1. Na₅CuN₂ in I4/mmm, at 2 GPa: HSE06 hybrid DFT (remark: doubtful) computed minimum vertical band gap 0.769 eV
2. C₅H₅ClIN in P2₁/m: HLE16 computed minimum vertical band gap 1.636 eV
3. CsSrBi in P4/nmm: HSEsol computed minimum vertical band gap 1.317 eV, harmonic average of the effective mass of holes over crystal directions 1.000 m0, median of the optical transition energies 3.448 eV
4. C14H8Se2 in P21/c, on the lattice of C14H8S2: DFT-LDA computed minimum vertical band gap 2.199 eV
5. Cd3Be2S5 in Imm2: HSE06 hybrid DFT computed minimum vertical band gap 2.916 eV
6. K₂NaLaF₆ in I4/m, under biaxial strain of +0.75% in the (001) plane: MS2 computed minimum vertical band gap 6.724 eV
7. Al₄ZrGeS₁₀ in Amm2, under biaxial strain of +1% in the (100) plane: HSE06 hybrid DFT computed minimum vertical band gap 1.623 eV
8. ZnAl₄Sb₄Te in R3m: vdW-DF2 computed minimum vertical band gap 1.286 eV
9. BeCN2 in I-42d, +1.5% biaxial strain in the (001) plane, other dimensions held: GLLB-SC computed minimum vertical band gap 7.015 eV
10. AgH₄WNTe₄ in I-4: DD-RSH-CAM computed minimum vertical band gap 1.374 eV, median of the optical transition energies 2.980 eV
11. C₆H₆N₂O₂S in P-1: rVV10 computed minimum vertical band gap 2.653 eV
12. CrVO4-type InVO₄, +3% (001) biaxial strain, out-of-plane dimension fixed: rev-vdW-DF2 computed minimum vertical band gap 3.081 eV
13. Cs₂SnBr₄I₂ in I4/mmm, keeping the Cs₂SnCl₄I₂ lattice: HSEsol computed minimum vertical band gap 1.334 eV [measured: Cs2SnBr4I2 (alloy, Fm-3m): band gap = 1.63 eV (film, from diffuse reflectance spectra)]
14. RuAsSe in P2₁, under biaxial strain of +2% in the (001) plane: HSE06 hybrid DFT computed minimum vertical band gap 1.870 eV, ΔE vs. the undeformed cell 14.85 meV per atom, ⟨σ_∥⟩ (tension positive) 6.752 GPa
15. AgCd₂InS₄ in I-42m: revM06 computed minimum vertical band gap 3.155 eV
16. Na₃Mn₂AsO₆ in C2/m: HSE06 hybrid DFT computed minimum vertical band gap 2.606 eV, maximum local spin moment 4.545 μ_B